Computed values

SiO2 [Ibam], Re substituting for Si (site 1 of 2), 1 in 12 / r²SCAN (remark: doubtful: two programs disagree under PBEsol) / largest local magnetic moment (spin contribution): 0.525 μB
(100)-oriented AgF6FeK surface [C2, #5], film 8.8 angstroms in thickness / r²SCAN / largest local magnetic moment (spin contribution): 4.045 μB
KGaPo2 [I4/mcm], Ge substituting for Ga, 1 in 8 / revPBE0 / largest local magnetic moment (spin contribution): 0.077 μB
(10-10)-oriented wurtzite manganese(II) selenide surface, film 14.3 angstroms in thickness / HSE (remark: not the ground state) / largest local magnetic moment (spin contribution): 4.560 μB
Mn4N3Zn [P6_3/mmc, #194] / HSE / largest local magnetic moment (spin contribution): 3.884 μB
Ga2Al4As5Sb [R3], Ge substituting for Al (next to 4 As), 1 in 16 / CAM-B3LYP / largest local magnetic moment (spin contribution): 0.096 μB
(100)-oriented Br6Li2MnTl surface [P-1, #2], film 10.4 angstroms in thickness / HSE / largest local magnetic moment (spin contribution): 4.043 μB
Cr2MnO8Sr [P-3, #147] / r²SCAN (remark: not the ground state) / largest local magnetic moment (spin contribution): 4.081 μB
GaN8ScY6 [R-3m, #166], C substituting for N (site 2 of 4), sublattice concentration 1/24 / r²SCAN (remark: doubtful) / largest local magnetic moment (spin contribution): 0.580 μB
(100)-oriented CuFePd3 surface [Cmcm, #63], film 7.8 angstroms in thickness / HISS / largest local magnetic moment (spin contribution): 3.629 μB
Ce4N2Se3 [C2/c, #15] / HSE / largest local magnetic moment (spin contribution): 0.916 μB
Ca3MnNiO6 [R-3c] / GGA-PBEsol (remark: not the ground state) / largest local magnetic moment (spin contribution): 2.417 μB [experiment: ordered moment = 2.2 μB (for Mn, neutron powder diffraction)]